We ran r2SCAN+SOC on Sc2Au4Cu2B (I4/mmm) and found that its heat of formation is -0.30 eV/atom.

We ran SevenNet-l3i5 (machine-learned potential) on Zr2Cu3In2 (R-3m) and found that its compression modulus is 87 GPa.

We ran OFR2 on PdTe (R3m) and found that its average DOS within approximately ±0.2 eV of the Fermi level is 0.442 states/eV per atom.

We ran LDA on SrMg2N2 (P-3m1) (-0.75% uniaxial strain along [1-100]) and found that its computed direct gap E_g,dir is 1.819 eV.

When Zn2SnGeN4 (Pc) is calculated with TM, the reciprocal of the direction-averaged inverse hole effective mass is 0.360 m_e.

We ran r2SCAN on cadmium germanium phosphide chalcopyrite (-1% axial strain in the [001] direction) (remark: without LO-TO splitting) and found that its highest optical phonon frequency at Γ is 385 1/cm.

When WMo2Se2Te4 (P3m1) (under biaxial strain of -2% in the (0001) plane) is calculated with LDA, the elastic strain energy is 11.54 meV/atom and the mean in-plane stress σ_∥ (positive = tensile) is -4.047 GPa.

When rhombohedral Sb (R-3m) (-1.5% biaxial strain in the (10-10) plane) is calculated with r2SCAN+SOC, the computed band gap E_g is 0.00 eV. Experiment gives unstrained Sb (amorphous) a band gap of 0.1 eV.

We ran PET-OMat-S (machine-learned potential) on PbSiC (P-3m1) (remark: without LO-TO splitting) and found that its highest optical phonon frequency at Γ is 1427 1/cm.

When Ba4N2BrI (R-3m) is calculated with BEEF-vdW, the computed band gap E_g is 1.25 eV.

We ran HSE06 on CuAl3 (Pm-3n) and found that its average DOS within approximately ±0.2 eV of the Fermi level is 0.350 states/eV per atom.

We ran PET-OMat-S (machine-learned potential) on wurtzite beryllium selenide ((11-20) biaxial strain, ε_∥ = +3%, ε_⊥ = 0) and found that its elastic strain energy is 17.52 meV/atom and its mean in-plane stress σ_∥ (positive = tensile) is 5.022 GPa.

When Sc3PTe2 (I4/mmm) is calculated with r2SCAN, the atomic volume is 23.5 Å³ per atom.

We ran r2SCAN+D3(BJ) on GeSeS (P2/m) and found that its atomic volume is 21.4 Å³ per atom.

We ran LAK on HfTi2O (Cmmm) and found that its atomic volume is 15.0 Å³ per atom.

When w-boron nitride (+3.38% [1-100]/[11-20] shear strain) is calculated with HSE06, the lowest Γ-point phonon frequency excluding acoustic modes (imaginary reported as negative) is 486.0 1/cm.

When ZrSnPtS6 (P3m1) is calculated with optPBE-vdW, the compression modulus is 35 GPa.

We ran HISS on WCrSi2C4 (P3m1) and found that its atomic volume is 11.2 Å³ per atom.

We ran N12 on Nb2PtPd (I4/mmm) (in the Nb2PtNi lattice) and found that its average DOS within approximately ±0.2 eV of the Fermi level is 0.679 states/eV per atom and its mean carrier speed at the Fermi energy is 5.621 10⁵ m/s.

When zinc-blende BP (F-43m) is calculated with LDA, the atomic volume is 11.3 Å³ per atom. In the lab, it shows a volume of 11.77 Å³/atom (diffraction).

When GaAl3NAs3 (P3m1) is calculated with PBEsol, the atomic volume is 19.4 Å³ per atom.

When CuGe2P3 (Cm) is calculated with r2SCAN, the average DOS within approximately ±0.4 eV of the Fermi level is 0.075 states/eV per atom.

When MgGeP2 (P-4m2) (-1.5% uniaxial strain along [100], other dimensions held) is calculated with HSE06, the computed band gap E_g is 0.96 eV. Measurements on unstrained MgGeP2 (sphalerite, F-43m) find a band gap of 2.0 eV.

When VPtGa (F-43m) is calculated with LDA, the atomic volume is 16.0 Å³ per atom.

We ran SevenNet-0 (machine-learned potential) on Mg2AlNbO6 (Fm-3m) and found that its lowest Γ-point phonon frequency excluding acoustic modes (imaginary reported as negative) is -315.8 1/cm.

When ZrPtSSe3 (Pm) is calculated with HSE06+D3(BJ) (remark: doubtful), the electron effective mass m* is 0.38 m_e.

We ran HSE06 on WAlO4 (C2/m) (+2% biaxial strain in the (001) plane, other dimensions held) and found that its lowest Γ-point phonon frequency excluding acoustic modes (imaginary reported as negative) is 152.5 1/cm.

We ran GFN1-xTB (tight binding) on ordered Sn0.4Si0.4Ge0.2 (R3m) (-2.4% uniaxial deformation along [0001], cell otherwise fixed) and found that its elastic strain energy is 5.737 meV/atom and its uniaxial tensile stress (negative in compression) is -2.942 GPa.

We ran PET-OMAD-S+D3(BJ) (machine-learned potential) on Ag2ZnGeSe4 (I-4) and found that its heat of formation is -0.22 eV/atom.

When ZrCo2Zn (I4/mmm) (on the lattice of VCo2Zn) is calculated with PBEsol+DMFT, the largest lasting magnetic moment of any d shell in the paramagnetic regime is 0.042 μ_B, the largest instantaneous d-electron local moment is 1.346 μ_B and the quasiparticle mass enhancement is 1.235.

When GaAl2As3 (Imm2) (1 GPa) is calculated with PBEsol (remark: without LO-TO splitting), the highest optical phonon frequency at Γ is 362 1/cm.

We ran HSE06 on TaRh2Ga (I4/mmm) and found that its atomic volume is 14.6 Å³ per atom.